According to r²SCAN+U+rVV10, PtMnBr6 (space group #148) has a theoretical minimum direct energy gap of 1.25 eV.
At the HSE06 level, KAuBr3 (space group C2/m) shows a theoretical minimum direct energy gap of 1.05 eV.
At the HSE06 level, B2AsS (space group P-3m1) shows a theoretical minimum direct energy gap of 1.75 eV.
According to HSE06, PoS2 (space group #166) has a theoretical minimum direct energy gap of 1.34 eV.
At the HSE06 level, rhombohedral perovskite CsGeI3 shows a theoretical minimum direct energy gap of 1.02 eV and a ρ_calc of 4.62 g/cc. Experiment gives it a band gap of 1.6 eV.
At the HSE06 level, InO2H (space group #36) shows a theoretical minimum direct energy gap of 3.68 eV. As measured, InO2H (Pmn21) has an optical gap of 3.7 eV (at an unstated temperature, by diffuse reflectance, on a powder).
At the HSE06 level, anti-CdCl2-type Cs2O (space group R-3m) shows a theoretical minimum direct energy gap of 2.92 eV. In experiments on it, the smallest direct gap is 2.2 eV (powder, 4.2 K, optical absorption).
According to HSE06, CuHgSCl (space group Pmma) has a theoretical minimum direct energy gap of 2.13 eV.
According to HSE06, LaPbLiCl6 (space group #143) has a theoretical minimum direct energy gap of 5.44 eV.
At the HSE06 level, TiBa2PoO6 (space group #225) shows a theoretical minimum direct energy gap of 3.35 eV and a ρ_calc of 7.12 g/cc.
At the HSE06 level, Au2Li3I5 (space group #20) shows a theoretical minimum direct energy gap of 3.50 eV and a theoretical SOC-corrected band gap of 3.18 eV.
At the r²SCAN level, Nb4Li2O11 (space group #161) shows a theoretical minimum direct energy gap of 3.44 eV.
At the HSE06 level, johachidolite (AlCaB3O7) shows a theoretical minimum direct energy gap of 7.26 eV.
According to HSE06, RuFeP4 (space group #14) has a theoretical minimum direct energy gap of 1.75 eV.
At the HSE06 level, Al2AcH (space group #156) shows a theoretical minimum direct energy gap of 0.73 eV.
According to r²SCAN, MgNa2Cl4 (space group #7) (no spin) has a theoretical minimum direct energy gap of 5.48 eV.
At the HSE06 level, CuMgAs (space group #62) shows a theoretical minimum direct energy gap of 0.65 eV.
According to r²SCAN, PdLaSb (space group #216) has a theoretical minimum direct energy gap of 1.06 eV.
At the HSE06 level, InCN2F (space group #47) shows a theoretical minimum direct energy gap of 2.42 eV, a ρ_calc of 3.83 g/cc and an energy above the lowest-energy combination of other phases of 78 meV per atom.
At the HSE06 level, La3WO9B (space group #173) shows a theoretical minimum direct energy gap of 4.88 eV.
At the HSE06 level, MgO2 (space group P63/mmc) shows a theoretical minimum direct energy gap of 4.92 eV, a ρ_calc of 3.14 g/cc and an energy above the lowest-energy combination of other phases of 230 meV per atom. Measurements on MgO2 (Pa-3) find an optical gap of 4.41 eV (nanostructure, UV-Vis absorption) and a density of 3.3 g/cm³.
According to HSE06, MoTl3H5TeO9 (space group #1) has a theoretical minimum direct energy gap of 4.23 eV and a theoretical SOC-corrected band gap of 3.82 eV.
At the HSE06 level, HgLi2I4 (space group #25) shows a theoretical minimum direct energy gap of 1.19 eV, a ρ_calc of 4.64 g/cc and an energy above the lowest-energy combination of other phases of 94 meV per atom.
According to HSE06, Sn2ZnBeSb4 (space group #121) has a theoretical minimum direct energy gap of 0.57 eV.
At the HSE06 level, BaGe7P12 (space group R-3) shows a theoretical minimum direct energy gap of 1.74 eV.
At the HSE06 level, BaPdHfS3 (space group Cmcm) shows a theoretical minimum direct energy gap of 0.88 eV.
According to HSE06, RbTe (space group #55) has a theoretical minimum direct energy gap of 1.70 eV.
According to r²SCAN, TaGaF6 (space group #225) has a theoretical minimum direct energy gap of 4.53 eV.
According to HSE06, HgTl2F2 (space group #139) has a theoretical minimum direct energy gap of 2.73 eV.
At the HSE06 level, Sn2BaS5 (space group #56) shows a theoretical minimum direct energy gap of 2.56 eV.
At the HSE06 level, SnGa2Cl8 (space group #12) shows a theoretical minimum direct energy gap of 4.57 eV.
According to HSE06, TiRbF5 (space group #83) has a theoretical minimum direct energy gap of 6.30 eV.